According to GGA-PBE, monoclinic Pd$_7$Ga$_3$ (C2/m, No. 12) (ε$_{biax}$ = -3% in the (001) plane) (remark: doubtful: the average over energy may be far from the value at the Fermi level itself, and can even change the other way) has a density of states within about 0.2 eV of the Fermi level of 0.286 states/eV per atom. At the GGA-PBEsol level, trigonal SrAl$_2$Si$_2$ (P$\bar{3}$m1, No. 164) (-1% strain applied along the [0001] axis) shows a density of states within about 0.2 eV of the Fermi level of 0.157 states/eV per atom, an energy relative to the unstrained cell of 0.637 meV/atom and a uniaxial stress, positive in tension of -0.930 GPa. At the r²SCAN level, Ni (Fm-3m) shows a density of states within about 0.2 eV of the Fermi level of 1.285 states/eV per atom, a mean Fermi velocity of 3.426 10⁵ m/s, a spin polarisation near the Fermi level of -77.57 %, a shear modulus (Hill average) of 107.0 GPa, a Young's modulus (Hill average) of 277.3 GPa and an elastic constant C11 of 315.9 GPa. Measurements on Ni (Fm-3m) find a shear modulus of 76 GPa (typical value), a Young's modulus of 200 GPa (fcc) and a C11 of 261.2 GPa (0 K). According to GGA-PBE, PtNiGe2 (Pmn21) (-3% uniaxial strain along [010]) has a density of states within about 0.2 eV of the Fermi level of 0.364 states/eV per atom.